rosiaite (PbSb2O6), -0.75% uniaxial strain along [1-100] | SevenNet-l3i5 (machine-learned potential) | elastic strain energy 0.369 meV atom⁻¹ | σ_uniaxial (tensile > 0) -1.028 GPa
AcLi2NaP2 in #164 | DFT-PBEsol (remark: doubtful) | ⟨ε∞⟩ 10.35 | n∞ (orientational average) 3.216
chalcopyrite AlAgS2 | DFT-PBEsol | atomic volume 21 Å³/atom [expt.: volume 20.80 Å³/atom (diffraction)]
TaLiTe2 in #194 | DFT-r2SCAN | atomic volume 23 Å³/atom
Pt5Ni3Si4 in #121, I-42m order with 42% unlike pairs | DFT-HSE06 | theoretical band-gap energy 0.0 eV
Ni2CoFe in #139, +2.4% biaxial strain in the (001) plane, other dimensions held | AM05 | density of states within about 0.2 eV of the Fermi energy 0.822 states/eV per atom | mean Fermi speed 2.938 10⁵ m/s | spin polarisation near the Fermi level -62.01 % | largest on-site spin moment 2.761 μ_B
YGe2 in #141 | DFT-r2SCAN | density of states within about 0.2 eV of the Fermi energy 0.323 states/eV per atom
B6As5Sb in #8, -2% biaxial strain in the (001) plane | DFT-HSE06 | cell parameter a 17.46 Å | lattice parameter b 3.359 Å | unit-cell edge length c 5.973 Å | density 5.615 g/cc | mean NN distance 2.050 Å | shortest As nearest-neighbour distance 2.008 Å
Cu4AgIr3 in #8 | DFT-HSE06 (remark: doubtful: it includes the strain energy of another functional's geometry) | ΔHf 0.2 eV/atom
AlGaPSb in #26 | SCAN (remark: doubtful: it includes the strain energy of another functional's geometry) | ΔHf -0.3 eV/atom
Co2NpSi2 in #139 | DFT-PBEsol | density 9.773 g/cc | mean NN distance 2.387 Å | cell parameter a 3.777 Å | unit-cell edge length c 9.792 Å | mean distance d_avg of the 4 nearest atoms from the Co site 2.248 Å [expt.: a = 3.877, c = 9.732 Å (ThCr2Si2 type)]
CO2 in #225 | DFT-r2SCAN (remark: doubtful: it includes the strain energy of another functional's geometry) | ΔHf 2.5 eV/atom